Relaxed structures from a DFT study of C on Y's site in YF3 (Pnma)

They can include metastable forms and reference structures, such as a clean host or a free molecule. Learned potentials proposed many of the starting structures, and made any amorphous part.

A periodic cell (CF72Y23, charge -3, net moment 2 μB), relaxed in DD-RSH-CAM with forces of up to 0.20 eV/Å left:
96
Lattice="6.3732 -6.8609 4.3766 -6.3732 -6.8609 -4.3766 6.3732 0 -8.7532" pbc="T T T"
F 2.289 -6.507 -11.361
Y 2.352 -8.533 -10.69
F 1 -7.296 -9.264
F 3.078 -5.163 -9.053
Y 5.551 -1.611 -8.976
Y 5.476 -8.614 -8.928
Y 0.836 -5.133 -8.495
F 3.248 -8.504 -8.359
F 4.961 -10.557 -8.151
F 5.345 -6.418 -8.154
F 5.349 -3.859 -8.15
F -1.032 -6.441 -8.115
F 8.481 -6.434 -7.167
F 8.482 -3.85 -7.168
F 2.161 -10.721 -7.144
F 2.119 -6.412 -7.087
F 2.138 -3.859 -7.094
F 0.151 -8.605 -6.965
Y 4.011 -5.136 -6.85
F 6.496 -1.729 -6.904
Y 4.093 -12.004 -6.838
F 8.69 -10.656 -6.833
F 6.447 -8.529 -6.832
Y 2.336 -8.586 -6.306
Y 8.742 -8.595 -6.285
Y 2.347 -1.694 -6.312
F -0.13 -5.141 -6.121
F 6.178 -5.145 -6.114
F -2.129 -7.336 -6.005
F 4.185 -7.284 -6.015
F 4.199 -2.995 -6.005
F 6.024 -11.979 -5.899
F 4.161 -9.815 -5.91
F 4.189 -0.471 -5.939
F 1.07 -7.316 -4.951
F 1.074 -2.973 -4.957
F 1.043 -9.876 -4.947
F 7.41 -7.283 -4.897
F 9.272 -5.14 -4.928
F 7.393 -2.984 -4.919
F 2.992 -12.022 -4.815
F 7.379 -9.819 -4.844
F 3.034 -5.146 -4.785
Y -0.833 -8.586 -4.657
F -2.855 -5.147 -4.697
Y 5.52 -8.569 -4.633
Y 5.521 -1.707 -4.633
Y 0.824 -12.015 -4.074
Y 0.849 -5.144 -4.106
Y 7.222 -5.138 -4.112
F -1.112 -10.707 -3.973
F -2.999 -8.612 -3.983
F 9.664 -8.607 -3.976
F 3.339 -8.535 -3.945
F 3.348 -1.731 -3.947
F -0.921 -6.481 -3.79
F 11.434 -6.529 -3.792
F 5.323 -6.414 -3.838
F 5.325 -3.867 -3.834
F -0.914 -3.818 -3.778
F 5.336 -10.698 -3.729
F 2.208 -10.727 -2.77
F 8.543 -6.418 -2.762
F 2.153 -3.873 -2.758
F 2.197 -13.285 -2.729
F 0.227 -8.626 -2.701
F 2.135 -6.4 -2.736
F 0.223 -1.649 -2.697
F 6.523 -8.531 -2.576
Y -2.393 -5.157 -2.521
Y 4.027 -5.145 -2.451
Y 4.033 -12.008 -2.382
F -0.237 -12.04 -2.152
Y 2.327 -8.591 -1.92
Y 2.326 -1.699 -1.894
F -0.172 -5.172 -1.77
F 6.227 -5.146 -1.822
F -2.18 -9.845 -1.7
F 4.198 -7.297 -1.694
F 4.208 -2.999 -1.687
F 4.232 -9.818 -1.617
F -2.043 -7.341 -1.614
F -2.001 -2.908 -1.601
F 0.991 -7.322 -0.571
F 7.429 -7.275 -0.563
F 1 -3.069 -0.609
F 1.058 -0.628 -0.528
C 1.083 -10.048 -0.364
F 2.99 -5.149 -0.445
Y 5.542 -8.566 -0.281
F 1.032 -11.308 -0.137
Y 0.81 -5.146 0.235
F 3.42 -8.528 0.444
F 5.256 -6.438 0.377
Y 4.019 -5.139 1.878
F 4.201 -7.267 2.691

A periodic cell (CF72Y23, charge -4, net moment 1 μB), relaxed in DD-RSH-CAM with forces of up to 0.16 eV/Å left:
96
Lattice="6.3732 -6.8609 4.3766 -6.3732 -6.8609 -4.3766 6.3732 0 -8.7532" pbc="T T T"
F 2.325 -6.581 -11.402
Y 2.37 -8.571 -10.682
F 1.013 -7.293 -9.304
Y 5.558 -8.64 -8.958
F 3.155 -5.261 -8.997
Y 5.473 -1.618 -9.031
Y 0.89 -5.104 -8.601
F 3.232 -8.517 -8.378
F 4.981 -10.559 -8.164
F 5.327 -3.856 -8.178
F -0.983 -6.424 -8.114
F 5.364 -6.421 -8.145
F 2.144 -10.728 -7.155
F 8.438 -6.439 -7.201
F 8.489 -3.863 -7.165
F 2.064 -6.405 -7.097
F 2.134 -3.86 -7.132
F 0.147 -8.609 -6.975
Y 4.075 -11.994 -6.869
Y 3.999 -5.144 -6.861
F 6.487 -1.745 -6.916
F 6.244 -8.46 -6.747
F 8.58 -10.925 -6.564
Y 8.53 -8.765 -6.632
Y 2.329 -8.582 -6.326
Y 2.376 -1.694 -6.314
F -0.157 -5.123 -6.078
F 6.165 -5.118 -6.122
F -2.122 -7.33 -6.002
F 4.116 -7.25 -5.994
F 4.201 -3.013 -5.967
F 5.995 -11.982 -5.93
F 4.133 -9.822 -5.913
F 4.198 -0.447 -5.916
F 1.042 -9.881 -4.953
F 1.064 -7.324 -4.956
F 1.114 -2.977 -4.966
F 7.339 -9.767 -4.852
F 7.376 -7.263 -4.906
F 9.275 -5.128 -4.921
F 7.393 -2.99 -4.925
F 2.996 -12.007 -4.799
F 3.019 -5.123 -4.797
Y -0.831 -8.595 -4.663
F -2.827 -5.145 -4.688
Y 5.49 -8.546 -4.614
Y 5.535 -1.7 -4.647
Y 7.216 -5.163 -4.128
Y 0.852 -5.137 -4.11
Y 0.831 -12.002 -4.045
F -1.105 -10.719 -3.971
F -3.004 -8.633 -4.003
F 3.319 -8.552 -3.963
F 3.372 -1.717 -3.925
F 9.777 -8.646 -3.832
F -0.91 -6.495 -3.786
F 11.419 -6.522 -3.814
F 5.298 -6.393 -3.849
F 5.338 -3.862 -3.822
F -0.895 -3.808 -3.796
F 5.359 -10.702 -3.736
F 2.148 -6.378 -2.757
F 8.549 -6.421 -2.768
F 2.157 -3.857 -2.753
F 2.207 -13.279 -2.715
F 2.19 -10.727 -2.729
F 0.21 -8.639 -2.714
F 0.232 -1.659 -2.719
F 6.532 -8.512 -2.555
Y -2.378 -5.196 -2.516
Y 4.053 -11.991 -2.384
Y 4.03 -5.134 -2.447
F -0.241 -12.035 -2.118
Y 2.301 -8.581 -1.902
Y 2.321 -1.687 -1.878
F 6.232 -5.155 -1.818
F -0.179 -5.144 -1.788
F -2.166 -9.872 -1.712
F 4.226 -7.271 -1.722
F 4.215 -2.995 -1.685
F -2.096 -2.947 -1.677
F 4.247 -9.808 -1.642
F -2.013 -7.358 -1.624
F 7.471 -7.26 -0.555
F 0.99 -7.207 -0.628
F 0.99 -3.063 -0.616
F 1.01 -0.631 -0.552
F 3.003 -5.142 -0.443
Y 5.592 -8.558 -0.329
C 1.279 -9.726 -0.055
F 1.158 -11.066 -0.046
Y 0.798 -5.124 0.233
F 3.562 -8.446 0.41
F 5.302 -6.43 0.378
Y 4.015 -5.195 1.888
F 4.148 -7.292 2.673

A periodic cell (CF72Y23, charge -5), relaxed in DD-RSH-CAM:
96
Lattice="6.3732 -6.8609 4.3766 -6.3732 -6.8609 -4.3766 6.3732 0 -8.7532" pbc="T T T"
F 2.266 -6.591 -11.39
Y 2.37 -8.609 -10.668
F 0.991 -7.342 -9.269
F 2.958 -5.153 -9.148
Y 5.582 -8.733 -8.994
Y 5.542 -1.734 -8.944
Y 0.819 -5.173 -8.474
F 3.232 -8.592 -8.416
F 5.119 -6.285 -8.44
F 5.038 -10.735 -8.248
F -1.042 -6.505 -8.109
F 5.391 -3.879 -8.106
F 2.158 -10.772 -7.15
F 2.111 -6.46 -7.136
F 8.469 -3.965 -7.143
F 2.156 -3.93 -7.051
F 8.685 -10.7 -7.019
F 0.143 -8.636 -6.96
C 6.476 -8.505 -6.91
F 6.721 -6.9 -6.908
Y 4.021 -5.174 -6.871
F 6.505 -1.79 -6.871
Y 4.113 -12.048 -6.84
Y 8.688 -8.646 -6.35
Y 2.367 -8.622 -6.322
Y 2.343 -1.735 -6.314
F -0.136 -5.178 -6.137
F -2.143 -7.384 -6.013
F 4.1 -7.249 -5.995
F 4.176 -3.011 -5.978
F 6.038 -12.037 -5.904
F 4.117 -9.923 -5.931
F 5.999 -4.935 -5.908
F 4.199 -0.51 -5.909
F 1.037 -9.938 -4.996
F 1.048 -7.334 -5.012
F 1.076 -3.031 -4.958
F 9.276 -5.228 -4.891
F 7.419 -3.019 -4.877
F 3.014 -12.084 -4.797
F 7.465 -9.933 -4.763
Y 5.586 -8.607 -4.757
F 3.034 -5.154 -4.779
Y -0.832 -8.635 -4.701
F 7.542 -7.326 -4.685
F -2.939 -5.2 -4.735
Y 5.533 -1.765 -4.642
Y 0.852 -12.06 -4.089
Y 0.828 -5.183 -4.092
Y 7.21 -5.192 -4.07
F -3.017 -8.686 -4.01
F 3.266 -8.59 -4.026
F -1.083 -10.769 -3.949
F 9.738 -8.685 -3.894
F -0.962 -6.513 -3.856
F 3.358 -1.772 -3.921
F 5.326 -10.768 -3.76
F 5.329 -6.456 -3.845
F -0.962 -3.869 -3.85
F 5.332 -3.855 -3.751
F 11.46 -6.615 -3.747
F 2.229 -10.776 -2.815
F 0.274 -8.632 -2.834
F 2.162 -6.465 -2.826
F 2.151 -3.894 -2.8
F 0.261 -1.742 -2.765
F 2.201 -13.343 -2.732
F 8.58 -6.429 -2.672
F 6.533 -8.585 -2.511
Y -2.427 -5.206 -2.535
Y 4.005 -5.187 -2.51
Y 4.026 -12.053 -2.402
F -0.101 -12.073 -2.113
Y 2.342 -8.638 -1.962
F -0.113 -5.198 -1.882
Y 2.312 -1.774 -1.883
F 6.229 -5.212 -1.826
F -2.195 -9.944 -1.726
F 4.245 -9.872 -1.68
F -2.056 -7.45 -1.72
F 4.206 -7.325 -1.707
F 4.211 -3.048 -1.678
F -1.981 -3.06 -1.587
F 1.03 -9.796 -0.767
F 1.013 -7.284 -0.707
F 2.919 -5.13 -0.626
F 0.999 -3.136 -0.608
F 1.019 -0.693 -0.558
F 7.448 -7.313 -0.55
Y 5.544 -8.613 -0.325
Y 0.834 -5.301 0.248
F 3.422 -8.651 0.342
F 5.292 -6.478 0.406
F 2.535 -6.468 1.392
Y 4.144 -5.2 1.998
F 4.35 -7.355 2.739

A periodic cell (CF72Y23, charge -4, atomic moments summing to 0.7 μB), relaxed in r2SCAN with forces of up to 0.32 eV/Å left:
96
Lattice="6.3732 -6.8609 4.3766 -6.3732 -6.8609 -4.3766 6.3732 0 -8.7532" pbc="T T T"
F 2.266 -6.569 -11.425
Y 2.37 -8.56 -10.685
F 1.035 -7.29 -9.285
Y 5.491 -1.616 -9.058
Y 5.577 -8.648 -8.99
F 3.16 -5.277 -8.999
Y 0.887 -5.1 -8.599
F 3.233 -8.518 -8.394
F 5.007 -10.577 -8.205
F 5.345 -6.433 -8.164
F 5.3 -3.842 -8.203
F -0.994 -6.436 -8.142
F 8.423 -6.44 -7.168
F 2.135 -10.72 -7.13
F 2.052 -6.412 -7.072
F 2.127 -3.856 -7.11
F 8.476 -3.849 -7.14
F 0.136 -8.608 -6.951
Y 4.084 -11.998 -6.891
Y 4 -5.146 -6.859
F 6.468 -1.746 -6.907
F 6.244 -8.454 -6.753
Y 8.531 -8.756 -6.605
F 8.513 -10.94 -6.523
Y 2.34 -8.586 -6.314
Y 2.384 -1.694 -6.309
F 6.193 -5.112 -6.155
F -0.134 -5.12 -6.11
F 6.035 -11.985 -5.976
F -2.103 -7.32 -6.026
F 4.133 -7.244 -5.998
F 4.219 -3.022 -5.986
F 4.225 -0.436 -5.95
F 4.165 -9.836 -5.938
F 1.063 -9.889 -4.928
F 1.08 -7.312 -4.927
F 7.407 -7.263 -4.902
F 9.307 -5.124 -4.883
F 1.124 -2.987 -4.938
F 7.416 -2.995 -4.907
F 3.032 -12.006 -4.766
F 7.358 -9.751 -4.806
F 3.041 -5.121 -4.766
Y -0.82 -8.594 -4.667
F -2.876 -5.147 -4.706
Y 5.54 -1.703 -4.653
Y 5.491 -8.543 -4.607
Y 7.216 -5.159 -4.116
Y 0.841 -5.139 -4.094
Y 0.828 -12.003 -4.041
F -1.113 -10.724 -3.982
F -3.017 -8.632 -4.023
F 3.293 -8.566 -3.981
F 3.347 -1.712 -3.954
F 9.753 -8.639 -3.875
F 11.455 -6.504 -3.86
F 5.288 -6.392 -3.874
F 5.341 -10.694 -3.767
F -0.941 -6.494 -3.808
F 5.325 -3.856 -3.841
F -0.933 -3.805 -3.814
F 2.181 -13.288 -2.702
F 2.16 -10.723 -2.699
F 0.181 -8.637 -2.67
F 2.134 -6.392 -2.732
F 8.536 -6.426 -2.746
F 2.135 -3.846 -2.726
F 0.189 -1.653 -2.667
F 6.525 -8.51 -2.541
Y -2.413 -5.189 -2.521
Y 4.019 -5.133 -2.455
Y 4.047 -11.996 -2.407
F -0.232 -12.037 -2.083
Y 2.312 -8.594 -1.87
Y 2.327 -1.68 -1.864
F 6.254 -5.157 -1.834
F -0.167 -5.142 -1.802
F -2.143 -9.865 -1.743
F 4.269 -9.82 -1.663
F -2.023 -7.333 -1.662
F 4.259 -7.274 -1.748
F -2.109 -2.971 -1.71
F 4.235 -2.993 -1.706
F 1.014 -7.214 -0.6
F 1.004 -3.049 -0.589
F 7.487 -7.256 -0.532
F 1.038 -0.586 -0.523
F 3.018 -5.142 -0.42
Y 5.597 -8.558 -0.328
F 1.156 -11.124 -0.023
C 1.278 -9.757 -0.035
Y 0.79 -5.123 0.254
F 3.534 -8.433 0.377
F 5.29 -6.427 0.373
Y 4.016 -5.19 1.893
F 4.147 -7.307 2.649
